We ran MACE-MPA-0 (machine-learned potential) on rock-salt magnesium sulphide and found that its volume is 18 Å³ per atom. In experiments on it, the volume is 17.61 Å³/atom (diffraction). When tetragonal MnSrSi2 (I4/mmm, #139) is calculated with MACE-MPA-0 (machine-learned potential), the bulk modulus is 64 GPa. When stannite SnHgCu2S4 is calculated with SevenNet-l3i5 (machine-learned potential), the formation energy is -0.3 eV per atom. We ran GFN1-xTB (tight binding) on monoclinic Mo4SSe7 (Pm, #6) (uniaxial strain ∥ [100]: +2%) (remark: doubtful: it relaxed to a cell whose proportions differ from the given one's by over 8%) and found that its mean electron effective mass is 0.98 electron masses. We ran DFT-LDA on TaNbNi2Al4 (Cm) (at 10 GPa) and found that its density of states within about 0.2 eV of the Fermi level is 0.739 states/eV per atom. We ran LAK on a 2D sheet of SnTiF8 (isotropic in-plane strain of -2%) and found that its calculated smallest direct gap is 4.476 eV. When monoclinic Si2CGe (Cm, #8) is calculated with PET-OMAD-S (machine-learned potential), the volume is 15 Å³ per atom. When trigonal Al2LuYO6 (P-3m1, #164) (+1.6% biaxial strain in (10-10), no Poisson relaxation) is calculated with GGA-PBE, the mean distance to the nearest neighbour is 1.963 Å, the shortest distance from Y to its first shell of neighbours is 2.272 Å and the longest distance from Y to its first shell of neighbours is 2.282 Å.